Computed values

Compound  Symmetry  Functional  Incompressibility [GPa]  expt.
Co2 Mg1 Mn1 O6  R3, rhombohedral  r2SCAN+U  214  -
Y4MnGa12  Im-3m  DFT-r2SCAN  81  -
Al4 Zn1  R-3m, rhombohedral  DFT-r2SCAN  92  -
Co1 Ga1 V6  P-4m2, tetragonal  DFT-r2SCAN  184  -
Rb6BaSnNb6O21  R3  DFT-r2SCAN  114  -
B2 Mg1 O6 Si1  R-3, rhombohedral  r2SCAN+rVV10  185  -
perovskite LuGaO3  Pnma  DFT-r2SCAN  208  -
CsSnSb  Pnma  DFT-r2SCAN  9  -
Ba1 Mg3 O12 Tl1 V3  Imma, orthorhombic  DFT-r2SCAN  88  -
ZnSnO2  Cmc21  r2SCAN+rVV10  45  -
As1 Bi2 In2 Na2 Sb5  P2_1/m, monoclinic  DFT-r2SCAN  23  -
Na4Pd2O  I4/mmm  DFT-r2SCAN  56  -
TlBiHf2(BO3)4  R-3  DFT-r2SCAN  86  -
TiTeSe2O8  C2/c  r2SCAN+rVV10  30  -
Al2 Ca3 Ga1 Ge3 K1 O14  P1, triclinic  r2SCAN+rVV10  92  -
CsInTe2  C2/c  r2SCAN+rVV10  19  -
LuMgHf2N4  I-4m2  DFT-r2SCAN  225  -
Ba1 Hf6 N9 Sr2  P-31m, trigonal  DFT-PBEsol  189  -
BeAl2O4  Fd-3m  DFT-r2SCAN  226  BeAl2O4 (Pnma): bulk modulus = 242 GPa (high-pressure X-ray diffraction)
Cd3 Cs2 Te4  P2/c, monoclinic  r2SCAN+rVV10  20  -
Mg1 Nd3 O14 Pb1 Sb3  R-3m, rhombohedral  DFT-r2SCAN  163  -
La2 Mo2 O12 Ta1 Tl1  P-1, triclinic  DFT-r2SCAN  54  -
Al1 Fe1 H2 O4  Pmn2_1, orthorhombic  r2SCAN+rVV10  108  -
Ga1 Li2 Zn1  P-43m, cubic  DFT-r2SCAN  46  -